Relaxed structures from a DFT study of P on Se's site in PbSe (Fm-3m)

They can include metastable forms and reference structures, such as a clean host or a free molecule. Learned potentials proposed many of the starting structures, and made any amorphous part.

A periodic cell (PPb27Se26, charge -1), relaxed in r2SCAN+rVV10:
54
Lattice="9.2109 0 -9.2109 0 9.2109 -9.2109 9.2109 9.2109 0" pbc="T T T"
Pb 9.219 9.22 -18.413
Pb 12.277 12.287 -18.278
Pb 12.28 9.357 -15.359
Pb 9.363 12.283 -15.356
Pb 15.188 12.273 -15.367
Pb 12.282 15.206 -15.361
Se 15.367 15.359 -15.355
Se 9.216 9.21 -15.337
P 12.287 12.288 -15.349
Pb 12.269 12.283 -12.447
Se 9.207 6.151 -12.265
Se 6.144 9.198 -12.279
Pb 9.211 9.221 -12.29
Se 12.282 9.209 -12.27
Se 9.209 12.286 -12.261
Se 15.362 12.277 -12.274
Pb 9.213 15.34 -12.291
Pb 15.336 15.333 -12.302
Se 12.28 15.367 -12.273
Se 9.221 3.078 -9.206
Pb 3.074 6.128 -9.203
Se 6.159 6.148 -9.218
Pb 9.217 6.134 -9.203
Se 12.294 6.156 -9.211
Se 3.087 9.214 -9.212
Pb 6.133 9.215 -9.211
Se 9.227 9.213 -9.199
Pb 12.284 9.227 -9.198
Se 15.371 9.206 -9.218
Se 6.162 12.278 -9.218
Pb 9.227 12.287 -9.194
Se 12.295 12.288 -9.209
Pb 15.328 12.279 -9.209
Pb 6.132 15.336 -9.215
Se 9.227 15.367 -9.201
Pb 6.12 6.111 -6.151
Se 6.166 3.071 -6.139
Pb 0.021 6.123 -6.139
Se 3.077 6.157 -6.137
Se 9.215 6.154 -6.128
Se 6.155 9.201 -6.141
Pb 9.227 9.229 -6.137
Se 12.289 9.212 -6.136
Pb 15.326 9.228 -6.148
Se 9.214 12.285 -6.128
Pb 12.276 12.286 -6.147
Se 3.073 3.075 -3.054
Pb 6.109 3.061 -3.109
Pb 3.064 6.123 -3.097
Se 6.144 6.146 -3.07
Pb 6.127 9.214 -3.086
Se 9.209 9.21 -3.052
Pb 12.276 9.229 -3.097
Pb 9.216 12.284 -3.093

A periodic cell (PPb27Se26, charge +1), relaxed in r2SCAN+rVV10:
54
Lattice="9.2109 0 -9.2109 0 9.2109 -9.2109 9.2109 9.2109 0" pbc="T T T"
Pb 12.378 12.405 -18.23
Pb 12.296 9.288 -15.354
P 12.984 13.043 -15.366
Se 14.736 14.663 -15.359
Pb 15.329 18.349 -15.35
Se 9.19 9.197 -15.344
Pb 12.406 12.43 -12.497
Se 9.207 6.152 -12.282
Se 6.159 9.168 -12.301
Pb 9.245 9.228 -12.261
Se 12.308 9.277 -12.305
Se 15.395 12.226 -12.273
Se 9.243 12.301 -12.291
Pb 15.324 15.291 -12.265
Se 12.272 15.443 -12.283
Pb 12.26 6.212 -12.228
Pb 6.175 12.222 -12.217
Pb 9.188 15.356 -12.212
Se 6.109 6.07 -9.251
Pb 9.174 6.131 -9.255
Pb 6.138 9.139 -9.263
Pb 12.287 9.331 -9.263
Pb 15.364 12.205 -9.276
Pb 9.291 12.28 -9.274
Pb 12.24 15.399 -9.279
Se 9.212 3.071 -9.197
Se 12.259 6.212 -9.227
Se 15.332 9.138 -9.197
Se 3.064 9.243 -9.198
Se 9.198 9.198 -9.188
Se 6.168 12.209 -9.22
Se 12.297 12.343 -9.235
Pb 6.089 15.262 -9.225
Se 9.175 15.342 -9.188
Pb 6.08 6.006 -6.152
Pb 11.913 6.421 -6.157
Se 6.3 2.799 -6.148
Pb 9.155 3.019 -6.135
Pb 3.066 3.154 -6.118
Se 8.988 6.097 -6.126
Pb 0.05 6.185 -6.142
Se 2.895 6.405 -6.142
Se 6.1 8.891 -6.143
Pb 9.236 9.224 -6.136
Se 12.302 9.481 -6.147
Pb 6.352 11.847 -6.133
Se 9.367 12.301 -6.142
Se 6.131 6.082 -3.056
Se 9.228 9.227 -3.083
Pb 3.081 0.114 -3.023
Pb 0.092 3.082 -3.029
Se 3.111 3.151 -3.033
Pb 6.141 9.131 -3.01
Pb 0.019 0.027 -0.006

A periodic cell (PPb27Se26, charge -1), relaxed in r2SCAN+rVV10:
54
Lattice="9.2109 0 -9.2109 0 9.2109 -9.2109 9.2109 9.2109 0" pbc="T T T"
Pb 12.229 12.304 -18.338
Pb 12.233 9.379 -15.399
Pb 9.302 12.301 -15.409
Pb 15.144 12.296 -15.412
Pb 12.243 15.212 -15.396
Se 9.277 9.244 -15.29
P 12.315 12.316 -15.327
Se 15.427 15.395 -15.304
Pb 12.23 12.297 -12.502
Pb 15.284 9.227 -12.352
Pb 9.164 9.232 -12.344
Pb 15.289 15.351 -12.348
Se 9.265 6.183 -12.218
Se 6.205 9.234 -12.227
Se 12.339 9.239 -12.213
Se 9.263 12.315 -12.216
Se 15.413 12.312 -12.23
Se 12.338 15.396 -12.215
Pb 9.169 6.148 -9.257
Pb 15.293 6.135 -9.262
Pb 6.085 9.232 -9.264
Pb 18.376 9.231 -9.256
Pb 15.283 12.293 -9.254
Se 9.268 3.107 -9.167
Se 6.211 6.18 -9.166
Se 12.351 6.185 -9.153
Se 3.14 9.246 -9.157
Se 9.281 9.245 -9.154
Pb 12.231 9.246 -9.247
Se 15.423 9.24 -9.165
Se 6.219 12.312 -9.169
Pb 9.189 12.298 -9.241
Pb 12.23 15.347 -9.243
Se 9.278 15.395 -9.152
Se 12.34 12.319 -9.141
Pb 6.079 6.134 -6.201
Pb 9.184 9.247 -6.196
Pb 15.285 9.24 -6.202
Pb 12.265 12.306 -6.163
Pb 9.183 15.349 -6.193
Se 6.237 3.102 -6.094
Se 3.139 6.193 -6.084
Se 9.278 6.184 -6.083
Se 6.217 9.238 -6.093
Se 12.349 9.25 -6.083
Se 9.289 12.32 -6.09
Pb 6.074 3.079 -3.142
Pb 3.014 6.138 -3.139
Pb 9.163 6.138 -3.133
Pb 12.221 9.241 -3.141
Pb 9.172 12.295 -3.139
Se 3.125 3.106 -2.983
Se 6.201 6.179 -3.02
Se 9.264 9.242 -3.004

A periodic cell (PPb64Se63, charge -1), relaxed in r2SCAN+rVV10:
128
Lattice="-12.2813 0 12.2813 0 12.2813 12.2813 -12.2813 12.2813 0" pbc="T T T"
Pb -3.057 3.07 0.02
Pb -6.139 6.136 0.004
Pb -9.206 9.218 0.02
Pb -3.06 0.018 3.073
Pb -6.133 3.069 3.07
Se -3.078 3.07 3.072
Pb -9.207 6.145 3.072
Se -6.133 6.144 3.071
Pb -3.06 6.121 3.073
Pb -12.259 9.218 3.074
Se -9.208 9.2 3.072
Pb -6.157 9.218 3.071
Se -12.28 12.28 3.073
Pb -6.143 0.003 6.137
Pb -9.21 3.071 6.146
Se -6.135 3.07 6.146
Pb -3.062 3.07 6.123
Pb -12.276 6.137 6.141
Se -9.209 6.145 6.147
Pb -6.143 6.136 6.137
Se -3.068 6.141 6.144
Se -12.281 9.211 6.145
Pb -9.209 9.219 6.123
Se -6.138 9.211 6.143
Se -15.35 12.28 6.144
Pb -12.277 12.285 6.141
Se -9.209 12.28 6.144
Se -12.281 15.352 6.145
Pb -12.277 18.419 6.141
Pb -9.208 0.019 9.22
Pb -12.26 3.071 9.223
Se -9.208 3.07 9.202
Pb -6.157 3.07 9.218
Pb -15.349 6.133 9.213
Se -12.28 6.142 9.215
Pb -9.207 6.122 9.22
Se -6.136 6.142 9.212
Se -15.349 9.211 9.213
Pb -12.271 9.211 9.214
Se -9.208 9.211 9.213
Pb -6.145 9.21 9.211
Se -3.067 9.211 9.213
Se -18.417 12.28 9.212
Pb -15.348 12.289 9.213
Se -12.28 12.28 9.214
Pb -9.208 12.3 9.204
Se -6.136 12.28 9.212
Se -15.349 15.352 9.213
Pb -12.26 15.352 9.207
Se -9.208 15.352 9.225
Pb -6.157 15.351 9.202
Pb -15.348 18.414 9.213
Se -12.28 18.424 9.214
Pb -9.208 18.403 9.204
Se -12.278 3.07 12.283
Se -15.346 6.142 12.282
Pb -12.273 6.138 12.288
Se -9.206 6.142 12.281
Se -18.416 9.211 12.281
Pb -15.347 9.211 12.291
Se -12.278 9.211 12.283
Pb -9.205 9.203 12.302
Se -6.134 9.21 12.281
Pb -24.554 12.284 12.288
Se -21.488 12.28 12.281
Pb -18.42 12.284 12.284
Se -15.347 12.28 12.282
Pb -12.271 12.286 12.29
Se -9.205 12.278 12.28
Pb -6.139 12.284 12.286
Se -3.065 12.28 12.282
Se -18.416 15.351 12.28
Pb -15.354 15.352 12.302
Se -12.28 15.352 12.281
Pb -9.205 15.352 12.278
Se -6.131 15.351 12.279
Pb -18.419 18.418 12.284
Se -15.347 18.423 12.282
Pb -12.271 18.418 12.29
Se -9.206 18.426 12.28
Pb -15.346 21.492 12.291
Se -12.278 21.493 12.283
Pb -21.488 15.351 12.436
Se -12.28 6.142 15.355
Se -15.349 9.211 15.353
Pb -12.259 9.203 15.356
Se -9.208 9.223 15.354
Pb -6.156 9.202 15.352
Se -18.417 12.279 15.353
Pb -15.357 12.3 15.354
Se -12.281 12.278 15.355
Pb -9.207 12.276 15.354
Se -6.132 12.277 15.353
Pb -21.49 12.436 15.352
Pb -24.406 15.351 15.354
P -21.489 15.351 15.353
Pb -18.576 15.351 15.351
Se -15.336 15.351 15.354
Pb -12.283 15.352 15.356
Se -9.207 15.352 15.354
Pb -21.489 18.266 15.353
Se -18.417 18.423 15.352
Pb -15.356 18.403 15.354
Se -12.282 18.426 15.355
Se -15.348 21.492 15.353
Pb -21.492 15.351 18.266
Pb -15.35 9.21 18.417
Se -12.281 9.211 18.427
Pb -9.209 9.203 18.405
Pb -18.423 12.284 18.419
Se -15.35 12.28 18.426
Pb -12.276 12.285 18.422
Se -9.209 12.278 18.428
Se -18.418 15.352 18.424
Pb -15.36 15.351 18.404
Se -12.283 15.352 18.43
Se -21.49 18.423 18.425
Pb -18.424 18.418 18.419
Se -15.35 18.423 18.425
Se -18.419 21.492 18.424
Pb -15.35 21.492 18.416
Pb -15.348 12.288 21.494
Se -12.279 12.28 21.496
Se -15.348 15.351 21.494
Se -18.417 18.423 21.493
Pb -24.552 21.492 21.496
Se -21.49 21.492 21.494
Pb -18.427 21.492 21.493

A periodic cell (PPb27Se26, charge -1), relaxed in HSE06:
54
Lattice="9.2109 0 -9.2109 0 9.2109 -9.2109 9.2109 9.2109 0" pbc="T T T"
Pb 9.219 9.22 -18.413
Pb 12.277 12.287 -18.278
Pb 12.28 9.357 -15.359
Pb 9.363 12.283 -15.356
Pb 15.188 12.273 -15.367
Pb 12.282 15.206 -15.361
Se 15.367 15.359 -15.355
Se 9.216 9.21 -15.337
P 12.287 12.288 -15.349
Pb 12.269 12.283 -12.447
Se 9.207 6.151 -12.265
Se 6.144 9.198 -12.279
Pb 9.211 9.221 -12.29
Se 12.282 9.209 -12.27
Se 9.209 12.286 -12.261
Se 15.362 12.277 -12.274
Pb 9.213 15.34 -12.291
Pb 15.336 15.333 -12.302
Se 12.28 15.367 -12.273
Se 9.221 3.078 -9.206
Pb 3.074 6.128 -9.203
Se 6.159 6.148 -9.218
Pb 9.217 6.134 -9.203
Se 12.294 6.156 -9.211
Se 3.087 9.214 -9.212
Pb 6.133 9.215 -9.211
Se 9.227 9.213 -9.199
Pb 12.284 9.227 -9.198
Se 15.371 9.206 -9.218
Se 6.162 12.278 -9.218
Pb 9.227 12.287 -9.194
Se 12.295 12.288 -9.209
Pb 15.328 12.279 -9.209
Pb 6.132 15.336 -9.215
Se 9.227 15.367 -9.201
Pb 6.12 6.111 -6.151
Se 6.166 3.071 -6.139
Pb 0.021 6.123 -6.139
Se 3.077 6.157 -6.137
Se 9.215 6.154 -6.128
Se 6.155 9.201 -6.141
Pb 9.227 9.229 -6.137
Se 12.289 9.212 -6.136
Pb 15.326 9.228 -6.148
Se 9.214 12.285 -6.128
Pb 12.276 12.286 -6.147
Se 3.073 3.075 -3.054
Pb 6.109 3.061 -3.109
Pb 3.064 6.123 -3.097
Se 6.144 6.146 -3.07
Pb 6.127 9.214 -3.086
Se 9.209 9.21 -3.052
Pb 12.276 9.229 -3.097
Pb 9.216 12.284 -3.093

A periodic cell (PPb27Se26, net moment 1 μB), relaxed in HSE06:
54
Lattice="9.2109 0 -9.2109 0 9.2109 -9.2109 9.2109 9.2109 0" pbc="T T T"
Pb 12.28 12.285 -18.289
Pb 12.272 9.324 -15.363
Pb 9.348 12.286 -15.353
Pb 15.193 12.276 -15.372
Pb 12.277 15.238 -15.358
Se 9.22 9.226 -15.343
P 12.288 12.284 -15.348
Se 15.366 15.344 -15.343
Pb 12.266 12.277 -12.441
Se 9.225 6.136 -12.275
Se 6.153 9.221 -12.275
Pb 9.206 9.197 -12.299
Se 12.293 9.233 -12.276
Se 9.248 12.285 -12.295
Se 15.375 12.283 -12.264
Se 12.293 15.346 -12.271
Pb 15.344 15.359 -12.291
Se 9.213 3.076 -9.209
Pb 3.067 6.148 -9.204
Se 6.15 6.135 -9.2
Pb 9.211 6.149 -9.211
Se 12.292 6.126 -9.199
Pb 15.343 6.155 -9.21
Se 3.082 9.224 -9.204
Pb 6.125 9.194 -9.221
Se 9.222 9.223 -9.202
Pb 12.265 9.204 -9.209
Se 15.36 9.22 -9.201
Se 6.131 12.283 -9.177
Pb 9.212 12.278 -9.213
Se 12.279 12.281 -9.197
Pb 15.337 12.281 -9.22
Se 9.222 15.346 -9.203
Pb 9.218 9.201 -6.157
Pb 15.327 9.199 -6.154
Se 6.156 3.076 -6.119
Se 3.086 6.125 -6.129
Pb 6.124 6.148 -6.144
Se 9.226 6.123 -6.132
Pb 0.012 6.151 -6.146
Se 6.15 9.234 -6.133
Se 12.291 9.236 -6.135
Se 9.226 12.28 -6.145
Pb 12.276 12.281 -6.149
Se 3.097 3.078 -3.061
Pb 6.126 3.071 -3.088
Pb 3.071 6.15 -3.091
Se 6.152 6.134 -3.063
Pb 9.216 6.156 -3.08
Pb 6.128 9.204 -3.086
Se 9.223 9.22 -3.065
Pb 12.271 9.202 -3.098
Pb 9.207 12.281 -3.083
Pb 9.204 9.202 -0.009

A periodic cell (PPb27Se26, charge +1), relaxed in HSE06:
54
Lattice="9.2109 0 -9.2109 0 9.2109 -9.2109 9.2109 9.2109 0" pbc="T T T"
Pb 12.391 12.416 -18.239
Pb 12.29 9.252 -15.353
P 12.99 13.052 -15.367
Se 14.723 14.647 -15.358
Se 9.192 9.195 -15.345
Pb 15.334 18.381 -15.349
Pb 12.42 12.44 -12.495
Se 9.204 6.152 -12.275
Se 6.155 9.165 -12.294
Pb 9.247 9.231 -12.26
Se 12.308 9.275 -12.307
Se 15.385 12.227 -12.275
Se 9.236 12.3 -12.286
Se 12.272 15.435 -12.289
Pb 12.253 6.215 -12.222
Pb 6.181 12.216 -12.214
Pb 15.32 15.287 -12.245
Pb 9.185 15.352 -12.214
Pb 9.173 6.13 -9.257
Pb 6.138 9.143 -9.262
Pb 12.289 9.334 -9.263
Pb 15.371 12.2 -9.28
Pb 9.297 12.284 -9.276
Pb 12.233 15.403 -9.283
Se 9.207 3.071 -9.2
Se 6.107 6.072 -9.246
Se 12.26 6.208 -9.221
Se 15.33 9.136 -9.204
Se 3.064 9.24 -9.198
Se 9.194 9.196 -9.189
Se 6.162 12.212 -9.211
Se 12.297 12.342 -9.233
Pb 6.086 15.261 -9.241
Se 9.175 15.344 -9.2
Se 6.298 2.808 -6.152
Pb 6.105 6.035 -6.151
Pb 11.92 6.411 -6.157
Pb 9.126 3.014 -6.134
Pb 3.05 3.128 -6.12
Se 8.992 6.099 -6.123
Pb 0.078 6.184 -6.145
Se 2.903 6.399 -6.14
Se 6.095 8.9 -6.145
Pb 9.243 9.23 -6.137
Se 12.295 9.473 -6.145
Pb 6.351 11.857 -6.132
Se 9.371 12.29 -6.144
Se 6.129 6.084 -3.058
Se 9.226 9.226 -3.084
Pb 3.08 0.115 -3.019
Pb 0.097 3.083 -3.028
Se 3.112 3.148 -3.031
Pb 6.139 9.135 -3.01
Pb 0.023 0.033 -0.008

A periodic cell (PPb27Se26, charge -1), relaxed in DD-RSH-CAM:
54
Lattice="9.2109 0 -9.2109 0 9.2109 -9.2109 9.2109 9.2109 0" pbc="T T T"
Pb 9.219 9.22 -18.413
Pb 12.277 12.287 -18.278
Pb 12.28 9.357 -15.359
Pb 9.363 12.283 -15.356
Pb 15.188 12.273 -15.367
Pb 12.282 15.206 -15.361
Se 15.367 15.359 -15.355
Se 9.216 9.21 -15.337
P 12.287 12.288 -15.349
Pb 12.269 12.283 -12.447
Se 9.207 6.151 -12.265
Se 6.144 9.198 -12.279
Pb 9.211 9.221 -12.29
Se 12.282 9.209 -12.27
Se 9.209 12.286 -12.261
Se 15.362 12.277 -12.274
Pb 9.213 15.34 -12.291
Pb 15.336 15.333 -12.302
Se 12.28 15.367 -12.273
Se 9.221 3.078 -9.206
Pb 3.074 6.128 -9.203
Se 6.159 6.148 -9.218
Pb 9.217 6.134 -9.203
Se 12.294 6.156 -9.211
Se 3.087 9.214 -9.212
Pb 6.133 9.215 -9.211
Se 9.227 9.213 -9.199
Pb 12.284 9.227 -9.198
Se 15.371 9.206 -9.218
Se 6.162 12.278 -9.218
Pb 9.227 12.287 -9.194
Se 12.295 12.288 -9.209
Pb 15.328 12.279 -9.209
Pb 6.132 15.336 -9.215
Se 9.227 15.367 -9.201
Pb 6.12 6.111 -6.151
Se 6.166 3.071 -6.139
Pb 0.021 6.123 -6.139
Se 3.077 6.157 -6.137
Se 9.215 6.154 -6.128
Se 6.155 9.201 -6.141
Pb 9.227 9.229 -6.137
Se 12.289 9.212 -6.136
Pb 15.326 9.228 -6.148
Se 9.214 12.285 -6.128
Pb 12.276 12.286 -6.147
Se 3.073 3.075 -3.054
Pb 6.109 3.061 -3.109
Pb 3.064 6.123 -3.097
Se 6.144 6.146 -3.07
Pb 6.127 9.214 -3.086
Se 9.209 9.21 -3.052
Pb 12.276 9.229 -3.097
Pb 9.216 12.284 -3.093

A periodic cell (PPb27Se26, net moment 1 μB), relaxed in DD-RSH-CAM:
54
Lattice="9.2109 0 -9.2109 0 9.2109 -9.2109 9.2109 9.2109 0" pbc="T T T"
Pb 12.278 12.285 -18.289
Pb 12.274 9.331 -15.364
Pb 9.348 12.285 -15.355
Pb 15.199 12.273 -15.37
Pb 12.28 15.234 -15.357
Se 9.215 9.215 -15.344
P 12.288 12.285 -15.348
Se 15.371 15.352 -15.345
Pb 12.268 12.277 -12.436
Se 9.218 6.14 -12.271
Se 6.153 9.216 -12.272
Pb 9.207 9.2 -12.302
Se 12.292 9.224 -12.273
Se 9.23 12.284 -12.278
Se 15.377 12.281 -12.26
Se 12.292 15.355 -12.267
Pb 15.341 15.356 -12.297
Se 9.208 3.075 -9.217
Pb 3.069 6.141 -9.201
Se 6.154 6.139 -9.207
Pb 9.214 6.142 -9.211
Se 12.292 6.135 -9.204
Pb 15.342 6.15 -9.206
Se 3.081 9.216 -9.21
Pb 6.12 9.199 -9.218
Se 9.219 9.22 -9.205
Pb 12.273 9.209 -9.206
Se 15.366 9.217 -9.207
Se 6.145 12.283 -9.197
Pb 9.218 12.284 -9.203
Se 12.282 12.28 -9.203
Pb 15.331 12.282 -9.211
Se 9.219 15.353 -9.205
Pb 9.209 18.414 -9.214
Pb 9.221 9.21 -6.151
Pb 15.325 9.207 -6.152
Se 6.162 3.077 -6.126
Pb 0.015 6.141 -6.143
Se 3.083 6.141 -6.13
Pb 6.117 6.14 -6.144
Se 9.22 6.134 -6.133
Se 6.154 9.223 -6.134
Se 12.289 9.223 -6.136
Se 9.22 12.28 -6.141
Pb 12.278 12.284 -6.146
Se 3.09 3.079 -3.053
Pb 6.115 3.071 -3.099
Pb 3.07 6.142 -3.096
Se 6.154 6.138 -3.061
Pb 9.22 6.151 -3.079
Pb 6.127 9.206 -3.087
Se 9.22 9.218 -3.059
Pb 12.275 9.21 -3.1
Pb 9.215 12.284 -3.091

A periodic cell (PPb27Se26, charge +1), relaxed in DD-RSH-CAM:
54
Lattice="9.2109 0 -9.2109 0 9.2109 -9.2109 9.2109 9.2109 0" pbc="T T T"
Pb 12.382 12.408 -18.244
Pb 12.289 9.277 -15.353
P 12.99 13.053 -15.371
Se 14.728 14.652 -15.354
Se 9.194 9.196 -15.345
Pb 15.335 18.357 -15.349
Pb 12.416 12.434 -12.491
Se 9.208 6.153 -12.274
Se 6.157 9.166 -12.295
Pb 9.246 9.23 -12.259
Se 12.309 9.277 -12.309
Se 15.386 12.226 -12.276
Se 9.239 12.3 -12.288
Pb 15.323 15.289 -12.255
Se 12.274 15.436 -12.291
Pb 12.257 6.215 -12.227
Pb 6.182 12.219 -12.22
Pb 9.188 15.354 -12.216
Pb 9.172 6.13 -9.253
Pb 6.136 9.142 -9.259
Pb 12.289 9.329 -9.261
Pb 15.368 12.201 -9.276
Pb 9.29 12.283 -9.274
Pb 12.234 15.402 -9.278
Pb 9.231 0.031 -9.22
Se 9.204 3.071 -9.201
Se 6.109 6.073 -9.245
Se 12.259 6.209 -9.22
Se 15.33 9.134 -9.202
Se 3.063 9.239 -9.196
Se 9.193 9.196 -9.187
Se 6.161 12.211 -9.209
Se 12.295 12.342 -9.235
Pb 6.084 15.261 -9.233
Se 9.173 15.344 -9.197
Se 6.308 2.801 -6.154
Pb 6.088 6.016 -6.153
Pb 11.917 6.422 -6.159
Pb 9.144 3.014 -6.133
Pb 3.066 3.147 -6.118
Se 8.986 6.098 -6.121
Pb 0.058 6.182 -6.144
Se 2.893 6.407 -6.139
Se 6.091 8.894 -6.145
Pb 9.239 9.226 -6.137
Se 12.299 9.478 -6.145
Pb 6.359 11.853 -6.131
Se 9.377 12.292 -6.146
Se 6.133 6.086 -3.06
Se 9.227 9.227 -3.085
Pb 3.083 0.112 -3.022
Pb 0.094 3.084 -3.03
Se 3.113 3.149 -3.029
Pb 6.141 9.136 -3.014
